Calculated properties

revPBE gives the NbTiO4(100) surface (I-4m2) (film 7.9 angstroms in thickness) (remark: doubtful: it includes the strain energy of another functional's geometry) a surface formation energy of 0.50 J/m2. HSE06@PBE gives the (11-20) surface of GeSi3 (R3m) (3.9 Å film, hydrogen-capped) a VBM depth below vacuum of 5.44 eV. optB88-vdW gives scandium substituting for tantalum in HfTaNbC3 (P3m1) (1 out of 4) a DOS near EF (about ±0.4 eV) of 0.263 states/eV per atom. r2SCAN meta-GGA gives the (100) surface of Al5P3As2 (Imm2) (4.0 Å film) (remark: doubtful: it includes the strain energy of another functional's geometry) a surface formation energy of 0.76 J/m2. DFT (PBE) gives W3Si2Ge4 (Fmm2) a density ρ of 11.16 g/cm3, a mean distance to the closest neighbouring atom of 2.660 Å, a lattice parameter a of 4.676 Å, a unit cell dimension b of 14.03 Å, a unit-cell edge length c of 8.145 Å and a mean bond length at the Si site for 10-fold coordination of 2.702 Å. DFT (PBE) gives nitrogen substituting for oxygen (site 2 of 2) in ScCu2InO4 (P-3m1) (25% N-doped) (remark: doubtful) a calculated largest Eg near the Fermi energy of 0.682 eV. DFT-LDA gives the Ti2IrNiSi2(100) surface (Pmn21) (film 5.6 angstroms in thickness) a DOS near EF (about ±0.2 eV) of 1.085 states/eV per atom. PBEsol+D3 gives the tetragonal SnP(110) surface (film 10.8 angstroms in thickness) (remark: doubtful) a DOS near EF (about ±0.2 eV) of 0.481 states/eV per atom. DFT-LDA predicts that the FeVSi2(100) surface (P21) (film 9.1 angstroms in thickness) (remark: doubtful: it includes the strain energy of another functional's geometry) has a surface formation energy of 2.75 J/m2. DFT (PBEsol) predicts that a neutral Fe vacancy in B2 CoFe (Pm-3m) (32-atom cell) has a DOS near EF (about ±0.4 eV) of 0.632 states/eV per atom, a spin polarisation near the Fermi level of -44.01 %, a total magnetization of the cell of 68.05 Bohr magnetons and a largest atomic spin magnetic moment of 2.751 Bohr magnetons. PET-OMat-S (machine-learned potential) predicts that a 2D sheet of MoReS3Se (Pm) (1 monolayer) (remark: doubtful: it includes the strain energy of another functional's geometry) has an E_f of -0.57 eV per atom. DFT (PBEsol) gives Rh2CoCu3Ni2 (Fmm2) a DOS near EF (about ±0.4 eV) of 1.246 states/eV per atom, a spin polarisation near the Fermi level of -36.20 % and a largest atomic spin magnetic moment of 1.688 Bohr magnetons. DFT (PBEsol) gives ZrSi2N4 (Pm) a V/N of 12.1 Å³/atom. r2SCAN meta-GGA predicts that CsCl-type RuSi has a V/N of 12.4 Å³/atom. PET-MAD-S 1.6 (machine-learned potential) gives body-centered cubic Au a V/N of 17.8 Å³/atom. In the lab, Au (Fm-3m) shows a volume of 16.96 Å³/atom (diffraction). PET-OMAD-S (machine-learned potential) gives a neutral Sn-on-Hg antisite in CdHgSnS4 (I-4) (35-atom cell, from the pure elements) a formation energy of 0.34 eV. r2SCAN meta-GGA predicts that a neutral vacancy on the yttrium sublattice in YSc2InN4 (I4/mmm) (32-atom simulation cell) has an average nearest-neighbor outward relaxation at the defect site of 0.070 Å and a maximum atomic displacement in the host lattice of 0.091 Å. PBE+D3(BJ) gives a neutral vacancy on the platinum sublattice in IrPtO4 (P-3m1) (24-atom host supercell, chemical potentials taken from the elemental phases) a formation energy of 3.68 eV. PET-OMat-S+D3(BJ) (machine-learned potential) gives the Li2ScBiS4(010) surface (C2/m) (film 5.7 angstroms in thickness) a surface formation energy of 1.08 J/m2. DFT (PBE) gives the SiO2(010) surface (Pna21) (film 14.2 angstroms in thickness) a VBM depth below vacuum of 8.05 eV. In the lab, SiO2 (amorphous) shows an ionisation energy of 9.4 eV. DFT (PBEsol) gives Be3ZnO4 (Amm2) a static relative permittivity of 8.2. r2SCAN meta-GGA predicts that the (010) surface of PbSnS2 (Amm2) (10.3 Å film) has a calculated band gap of 1.19 eV. In the lab, bulk PbSnS2 (Pnma) shows an optical gap of 1.05 eV. DFT (PBE) predicts that tantalum substituting for titanium (site 2 of 3) in Ti4GeSi7 (C2) (1 out of 8) has a lattice parameter a of 8.610 Å, a unit cell dimension b of 8.323 Å, a unit-cell edge length c of 4.842 Å, a mean dopant–neighbour distance over the 14 closest atoms of 2.869 Å and an atomic volume change ΔΩ/Ω0 of 0.318 %. DFT (PBEsol) predicts that the HfZr2S6(11-20) surface (P-3m1) (film 4.7 angstroms in thickness) has a surface formation energy of 0.11 J/m2. LAK predicts that FeNiAs4 (R-3m) has a DOS near EF (about ±0.4 eV) of 0.518 states/eV per atom. DFT (PBE) gives silicon substituting for phosphorus in BaCd2P2 (P-3m1) (1 out of 12) a lattice parameter a of 4.456 Å, a unit-cell edge length c of 7.636 Å, a mean dopant–neighbour distance over the 4 closest atoms of 2.687 Å and an atomic volume change ΔΩ/Ω0 of 0.491 %. DFT-LDA gives the W(111) surface (film 7.4 angstroms in thickness) a calculated band gap of 0.00 eV. In experiments on bulk W (Im-3m), the band gap is 0 eV (a metal, no gap). DFT (PBEsol) gives the (001) surface of AlN (Fm-3m) (4.0 Å film) a mean distance to the closest neighbouring atom of 2.025 Å, a film thickness (nucleus to nucleus) of 2.119 Å and a separation of the closest pair of atoms of 2.025 Å. MACE-MPA-0 (machine-learned potential) predicts that MnFeCo3Ni3 (P4mm) has a bulk modulus of 167 GPa. BLYP gives cadmium substituting for bismuth in NaBiF4 (R-3m) (1 out of 4) a total magnetization of the cell of 1 Bohr magnetons and a largest atomic spin magnetic moment of 0.079 Bohr magnetons. MACE-MPA-0 (machine-learned potential) predicts that the TiN(110) surface (film 13.4 angstroms in thickness) has a surface formation energy of 2.58 J/m2. PET-OMat-S (machine-learned potential) gives Cs2PbCdCl6 (P4/mmm) a V/N of 33.9 Å³/atom.